DFT results

When TiPt2S2Se4 (P3m1) (at 1 GPa) is calculated with r2SCAN+D3(BJ), the DOS near EF (about ±0.2 eV) is 0.231 states/eV per atom. We ran r2SCAN+D3(BJ) on Y5TiZn6 (Immm) and found that its DOS near EF (about ±0.4 eV) is 0.785 states/eV per atom. When the La-Sc-Ti-Ga compound La3ScTi5Ga6 (F222) is calculated with MACE-MPA-0 (machine-learned potential), the mean atomic volume is 22.1 Å³ per atom. We ran TPSS on SnPTe3 (P21/m) and found that its optical reflectivity at a wavelength of 589 nm is 54.67 %, its index of refraction n for 589 nm light is 3.764, its extinction coefficient κ (λ = 589 nm) is 3.244, its index of refraction n for 193 nm light is 0.918 and its extinction coefficient κ (λ = 193 nm) is 1.954. We ran r2SCAN+D3(BJ) on P (R-3m) (+2.4% uniaxial strain along [0001], other dimensions held) and found that its total energy per atom referenced to zero strain is 0.860 meV atom⁻¹ and its stress along the uniaxial loading direction (positive for tension) is 0.415 GPa. We ran r2SCAN meta-GGA on zirconium tungsten oxide (ZrW3O8) (Cm) and found that its DOS near EF (about ±0.4 eV) is 0.342 states/eV per atom. We ran DFT (PBEsol) on Mn2RuAuSb2 (P-4m2) (+3% uniaxial strain along [110]) and found that its average lateral strain is -1.228 %. We ran PBEsol+U on cadmium chromium aluminum oxide (Cd2CrAl3O8) (R-3m) (+3.38% shear strain between [11-20] and [0001]) and found that its maximum spin magnetic moment on a single atom is 2.961 μ_B. We ran DFT (PBEsol) on the Cd-Sc-Ir compound CdSc4Ir2 (R-3m) and found that its K0 is 117 GPa. We ran vdW-DF2 on ordered GaTe0.5Se0.5 (P63mc) and found that its mean atomic volume is 32.3 Å³ per atom. When the V-Cr compound VCr (Imma) is calculated with DFT-LDA, the DOS near EF (about ±0.2 eV) is 0.735 states/eV per atom and the mean magnitude of the group velocity on the Fermi surface is 4.547 10⁵ m/s. When C6H8B2O4 (P-1) is calculated with HSE06+D3, the a is 4.912 Å, the lattice parameter b is 5.272 Å, the lattice parameter c is 7.264 Å, the ρ is 1.538 g/cm3, the average distance from each atom to its closest neighbor is 1.102 Å and the shortest B nearest-neighbour distance is 1.364 Å. In experiments on it, a = 4.989, b = 5.305, c = 7.368 Å (293 K, X-ray diffraction, on the paper's own axes).